First-principles data

TiPtAuZn (I-4m2) by DFT (PBEsol) → lowest zone-centre optic mode frequency (negative when imaginary) 68.27 cm-1
Sc2ZrPdPt2 (C2/c), under biaxial strain of +2% in the (001) plane, other dimensions fixed by SevenNet-0 (machine-learned potential) → elastic strain energy 13.10 meV/atom, mean in-plane stress σ_∥ (positive = tensile) 5.071 GPa
Pb4STe3 (C2/m), +1.5% uniaxial strain along [010], other dimensions held by r2SCAN meta-GGA → lowest zone-centre optic mode frequency (negative when imaginary) -44.54 cm-1
Zr2Al3Ge (Pmm2) by r2SCAN meta-GGA → lowest zone-centre optic mode frequency (negative when imaginary) 96.13 cm-1
TaInF6 (Fm-3m) by WC → m_e* 3.42 m_0
Zr3PdPt2Zn3In3 (Imm2), at 10 GPa by r2SCAN meta-GGA → electronic density of states near the Fermi level (within about 0.4 eV) 0.332 states/eV per atom
zinc-blende ZnTe by mBEEF → V/N 29.2 Å^3/atom [expt.: volume = 28.22 Å³/atom (diffraction)]
gamma-H4NBr (P4/nmm), uniaxial [100] strain of +0.75% by rVV10 → elastic strain energy 0.043 meV/atom, uniaxial normal stress (compression negative) 0.174 GPa